When Re2HgO8 (space group P-3m1, trigonal) is calculated with rev-vdW-DF2, the V/N is 16.0 Å³ per atom.

We ran DFT (r2SCAN) on AgCsO (space group I4/mmm, tetragonal) and found that its V/N is 27.2 Å³ per atom. When it is measured, the volume is 26.96 Å³/atom (diffraction).

We ran DFT (r2SCAN) on Sc11Cu12LaSr12Se36 (space group C2/m, monoclinic) and found that its V/N is 23.0 Å³ per atom.

We ran SCAN on Hf5Si4 (space group P4_12_12, tetragonal) and found that its V/N is 17.4 Å³ per atom.

We ran r2SCAN+rVV10 on Ga8In7CuSb16 (space group I-42m, tetragonal) and found that its V/N is 30.7 Å³ per atom.

We ran DFT (r2SCAN) on delafossite YCuO2 (space group R-3m) and found that its V/N is 15.3 Å³ per atom.

When Ru4TbP12 (space group Im-3, cubic) is calculated with DFT (r2SCAN), the V/N is 15.3 Å³ per atom.

When K2NiF4-type HfSr2O4 is calculated with r2SCAN+rVV10, the V/N is 15.1 Å³ per atom.

We ran r2SCAN+rVV10 on C5N4 (space group R3c, rhombohedral) and found that its V/N is 13.8 Å³ per atom.

We ran DFT (r2SCAN) on Pd6Ca2Sb (space group Fm-3m, cubic) and found that its V/N is 19.6 Å³ per atom.

When K2HgO2 (space group I4/mmm) is calculated with DFT (r2SCAN), the V/N is 21.2 Å³ per atom. In experiments on K2HgO2 (I4/mmm), the volume is 21.47 Å³/atom (diffraction).

We ran DFT (r2SCAN) on ScDySb (space group P4/nmm, tetragonal) and found that its V/N is 25.5 Å³ per atom.